Formula, Space group, Case, Functional, Remark, Result, expt.
Cs2SnI6, Fm-3m, -, GGA-PBEsol, doubtful, shear modulus (Hill average) 3.57 GPa; Young's modulus (Hill average) 9.71 GPa; elastic constant C11 12.81 GPa; elastic constant C12 10.89 GPa; elastic constant C44 7.87 GPa; Poisson's ratio (Hill average) 0.360, -
Cu3SbSe4, I-42m, "(100) surface, 11.5 Å film", r²SCAN, -, density of states within about 0.2 eV of the Fermi level 0.483 states/eV per atom, -
Fe5Co2Pt2Ni, P4/mmm, -, r²SCAN, -, density of states within about 0.4 eV of the Fermi level 0.586 states/eV per atom; spin polarisation near the Fermi level -54.37 %; largest spin moment on one atom 3.077 μB, -
tetragonal PbSnO2, No. 129, "2D form, 2L", rev-vdW-DF2, -, cleavage energy 0.4 J/m2, -
L21 LuAu2In, -, "substitutional aluminum impurity at the indium site (AlIn), 12.5% Al substitution", GGA-PBE, -, density of states within about 0.4 eV of the Fermi level 0.371 states/eV per atom, -
MgCo2O4, Fd-3m, -, GGA-PBE, -, formation energy -1.6 eV/atom, -
tetragonal iron (Fe), No. 139, "neutral interstitial nitrogen (N_i), calculated in a cell of 32 atoms", GGA-PBE, -, density of states within about 0.4 eV of the Fermi level 1.257 states/eV per atom; spin polarisation near the Fermi level 4.65 %; net spin moment of the cell 4.166 μB; largest spin moment on one atom 1.820 μB, -
LiMgPdSn-type VFeCoSi, -, "(110) surface, 8.0 Å thick", GGA-PBE, doubtful, work function 4.7 eV, -
zinc-blende cadmium oxide, -, "(110) surface, 9.0 Å thick", LDA, -, calculated smallest direct gap 0.515 eV, "bulk CdO (Fm-3m): smallest direct gap 2.28 eV (100 K, thermoreflectance)"
tetragonal ScBSe3, No. 119, "substitutional cobalt impurity at the boron site (CoB), at a (001) biaxial strain of -1.5% (ordered structure's axes), site fraction 1/5", GGA-PBE, -, substitution energy -1.0 eV, -
orthorhombic lithium tantalate (LiTaO3), No. 63, "(100) surface, 9.9 Å thick", GGA-PBEsol, -, mean distance to the nearest neighbour 1.894 Å; distance between the film's outermost nuclei 9.178 Å; shortest distance between two atoms 1.786 Å, -
tetragonal chromium tantalate (CrTaO4), No. 109, -, r²SCAN+rVV10, -, volume 11 Å³/atom, -
tetragonal BeZnO2, No. 122, "(110) surface, 9.1 Å thick", GGA-PBE, -, mean distance to the nearest neighbour 1.700 Å; distance between the film's outermost nuclei 7.944 Å; shortest distance between two atoms 1.540 Å, -
Si2CGe, Pmn21, "(100) surface, 8.4 Å film", LDA, -, mean distance to the nearest neighbour 1.982 Å; distance between the film's outermost nuclei 8.054 Å; shortest distance between two atoms 1.792 Å, -
trigonal ordered Sn0.25Ge0.75, No. 156, "(11-20) surface, 10.4 Å film with H-terminated surfaces", r²SCAN, -, ionization potential 4.6 eV, -
orthorhombic ordered Hf0.5Ti0.5WO4, No. 65, -, PET-MAD-S 1.6 (machine-learned potential), -, lowest optical phonon at the zone centre (negative if imaginary) 91.72 cm⁻¹, -
rhombohedral NaBiTe2, No. 160, "(11-20) surface, 5.2 Å thick", PBE0@PBE, -, electron affinity 3.8 eV, -
InGaSeTe, P-6m2, "Cd substituting for In, 1 in 8", PBE+D3(BJ), -, calculated gap between filled and empty levels 0.000 eV, -
C40 TaSi2, P6422, "(0001) surface, 8.7 Å film", PET-MAD-S 1.6 (machine-learned potential), -, surface energy 2.3 J/m2, -
trigonal zirconium ditelluride (ZrTe2), No. 164, "substitutional bismuth impurity at the tellurium site (BiTe), 1-in-18 doping, with -0.75% equibiaxial strain parallel to (0001)", PET-MAD-S 1.6 (machine-learned potential), doubtful: it includes the strain energy of another functional's geometry, substitution energy 1.5 eV, -
corundum-type indium oxide, -, -, GGA-PBE, -, shear modulus (Hill average) 59.59 GPa; Young's modulus (Hill average) 157.9 GPa; elastic constant C11 257.4 GPa; elastic constant C12 133.0 GPa; elastic constant C13 99.44 GPa; elastic constant C33 197.8 GPa, "In2O3 (phase not stated): Young's modulus 160.03 GPa (film, 298 K, crystallised by plasma bombardment at -800 V bias, on glass, 30 nm indentation depth, nanoindentation)"
AlN, -, "neutral N vacancy in a sheet, 32-atom cell", GGA-PBEsol, -, calculated widest gap near the Fermi level 2.722 eV; calculated gap between filled and empty levels 0.156 eV, -
matlockite-type BaFCl, P4/nmm, -, GGA-PBEsol, -, volume 23 Å³/atom, volume 23.25 Å³/atom (diffraction)
cubic ScAg2Al, No. 225, "neutral silver vacancy (VAg), pure-element reservoirs, 32-atom supercell", PET-MAD-S 1.6 (machine-learned potential), -, formation energy 0.7 eV, -
rhombohedral GeSb2Se2Te2, No. 160, "2D form, number of layers: 1", MS2, doubtful, ionization potential 5.1 eV, -
tetragonal CaAgNiP2, No. 119, "(100) surface, 4.0 Å thick", MACE-MPA-0 (machine-learned potential), -, surface energy 0.7 J/m2, -
L10 FePt, P4/mmm, "(110) surface, 11.4 Å film", GGA-PBEsol, doubtful, spin polarisation near the Fermi level -41.07 %, -
monoclinic ordered In0.75Ga0.25Te0.25Se0.75, No. 8, -, r²SCAN+rVV10, doubtful: it includes the strain energy of another functional's geometry, formation energy -0.6 eV/atom, -
MgZnSSe, P3m1, "(11-20) surface, 8.0 Å film", HSE06@PBE, -, calculated smallest direct gap 3.629 eV, -
EuO, Fm-3m, -, GGA-PBEsol, -, lattice constant a 4.967 Å; density 9.102 g/cm³; mean distance to the nearest neighbour 2.484 Å; shortest distance between two atoms 2.484 Å, "a = 5.127 Å (10 K), density 8.25 g/cm³ (halite, calculated from molar volume)"
tetragonal RuCuAl4, No. 97, "substitutional zinc impurity at the copper site (ZnCu), substitution level 1/4", GGA-PBEsol, -, density of states within about 0.4 eV of the Fermi level 0.484 states/eV per atom, -
rhombohedral BiSbTe3, No. 160, -, HSEsol, -, calculated smallest direct gap 0.510 eV, -